Calculated properties

Co1 Fe3 Mn3 (Cm, monoclinic), (100) in-plane biaxial strain of +0.5% | MACE-MPA-0 (machine-learned potential) | E_strained − E_unstrained: 0.367 meV atom⁻¹ | average in-plane stress (σxx + σyy)/2 (tensile > 0): 1.024 GPa
β-In2Se3 (R-3m), +3% biaxial strain in the (0001) plane, other dimensions held | optB88-vdW (remark: doubtful) | electronic density of states near the Fermi level (within about 0.2 eV): 0.112 states/eV per atom
rock-salt aluminum nitride | HSE06@PBE | calculated band gap: 6.0 eV [lab value: AlN (2H, P63mc): band gap = 6.2 eV (300 K)]
K2PdC2 (P-3m1) | HSE06 hybrid DFT | calculated band gap: 2.2 eV [lab value: optical gap = 2.55 eV (at the absorption edge's inflection point, at an unstated temperature, by diffuse reflectance, on a powder)]
Ag2 Ni1 Pd1 (Pmmm, orthorhombic), antiferromagnetic order between adjacent (001) planes | DFT (PBE) | net spin moment: 0.0 μ_B/atom
SnSiO4 (Cmmm), -1% biaxial strain in the (010) plane | GW (G0W0@LDA) | calculated band gap: 4.6 eV
magnesium zirconate (Amm2, orthorhombic) | HSE06@PBE | calculated band gap: 3.5 eV
Mo1 N2 Ti1 (Pmm2, orthorhombic), (100) in-plane biaxial strain of +2% | DFT (PBEsol) | longest N bond length in the first coordination shell: 2.173 Å | strain component in the direction normal to (100): -0.648 %
Ga1 Mo3 Sn1 Zr3 (R3, rhombohedral), at 9 GPa | DFT (PBEsol) | electronic density of states near the Fermi level (within about 0.2 eV): 1.060 states/eV per atom
Cu2O (Pn-3m), +1.5% uniaxial strain along [111] | PET-OMat-S (machine-learned potential) | E_strained − E_unstrained: -0.142 meV atom⁻¹ | uniaxial stress (tension positive): -0.984 GPa
Ba1 Ca1 O6 Ti2 (P4/mmm, tetragonal), (001) plane strained biaxially by +1.5%, remaining dimensions unchanged | DFT (PBEsol) | conduction-band effective mass: 0.57 m_e
monoclinic indium monoselenide | PBE+D3(BJ) | G_VRH: 18.70 GPa | Hill Young's modulus EH: 47.28 GPa
C4 Si3 Ta1 (Cm, monoclinic) | PET-OMAD-S (machine-learned potential) | volume per atom: 11 Å3/atom
hcp Co (P63/mmc), +3.6% biaxial strain in the (0001) plane | EAM (force field) (remark: without LO-TO splitting) | highest Γ-point phonon frequency: 365 cm^-1
zinc tungstate (F4̄3m, cubic) | MACE-MPA-0+D3(BJ) (machine-learned potential) | K0: 61 GPa [lab value: ZnWO4 (wolframite, P2/c): bulk modulus = 145 GPa (powder, high-pressure x-ray diffraction)]
Hf1 Pb3 S9 Ti2 (Cmmm, orthorhombic) | rVV10 (remark: doubtful: it includes the strain energy of another functional's geometry) | E_f: -1.0 eV per atom
titanium disulfide (P3̄m1, trigonal) | DFT-LDA | electronic density of states near the Fermi level (within about 0.2 eV): 0.211 states/eV per atom | mean Fermi velocity ⟨vF⟩: 3.581 10⁵ m/s
HfZr3O8 (P-4m2), -1% uniaxial strain along [001] | r2SCAN meta-GGA | calculated minimum vertical band gap: 4.625 eV
Au3 K3 Sb2 (R3̄m, rhombohedral), uniaxial [0001] strain of -1.5% | HSE06@PBE | calculated minimum vertical band gap: 1.515 eV
Co4 Ge1 Si3 (R3, rhombohedral) | DFT-LDA (remark: doubtful: it includes the strain energy of another functional's geometry) | E_f: -0.6 eV per atom
Hg1 Mg1 Te3 Zn1 (Imm2, orthorhombic), uniaxial [010] strain of -1% | PBEsol+U | calculated minimum vertical band gap: 0.710 eV
Bi2 Eu2 Pb1 (Ibam, orthorhombic) | PBE+U | net spin moment: 0.0 μ_B/atom
sinoite (disilicon dinitride oxide), uniaxial [100] strain of +2% | GLLB-SC | calculated band gap: 7.6 eV
thallium(I) oxide, nanosheet, under an in-plane biaxial strain of -1.5% | PBE+SOC | ionization potential (IP): 4.6 eV
Al1 In2 N3 (C2/c, monoclinic) | DFT (PBEsol) (remark: doubtful) | hole eff. mass (directional harmonic avg.): 0.756 m_e
Al2 Pb1 (Fm3̄m, cubic) | DFT (PBE) | mean Fermi velocity ⟨vF⟩: 9.045 10⁵ m/s
Co1 Mg6 Ni2 (P2, monoclinic), (001) plane strained biaxially by +2%, remaining dimensions unchanged | DFT (PBEsol) | mean distance to the closest neighbouring atom: 2.642 Å | shortest Co nearest-neighbour distance: 2.576 Å | longest Co bond length in the first coordination shell: 2.696 Å
Bi1 Cl2 Pr1 S2 (P4mm, tetragonal) | PBE+D3(BJ) | volume per atom: 23 Å3/atom
As3 In2 P1 Sb2 (Pmm2, orthorhombic), applied [010]–[001] shear of +3.38% | DFT (PBE) (remark: doubtful) | electronic density of states near the Fermi level (within about 0.2 eV): 0.261 states/eV per atom
orthorhombic MgGeN2 (Pna21), -0.75% biaxial strain in the (001) plane | PET-OMat-S (machine-learned potential) | E_strained − E_unstrained: 1.405 meV atom⁻¹ | average in-plane stress (σxx + σyy)/2 (tensile > 0): -2.518 GPa
B2 Co1 Mn1 Pt2 (Cm, monoclinic), (001) in-plane biaxial strain of +2.4% | DFT (PBEsol) | electronic density of states near the Fermi level (within about 0.2 eV): 0.741 states/eV per atom | spin polarisation near the Fermi level: -30.75 % | maximum local spin moment: 3.004 Bohr magnetons | E_strained − E_unstrained: 8.307 meV atom⁻¹ | average in-plane stress (σxx + σyy)/2 (tensile > 0): 5.447 GPa
Ga1 Ru2 (P6₃/mmc, hexagonal) | DFT (PBEsol) | net spin moment: 0.4 μ_B/atom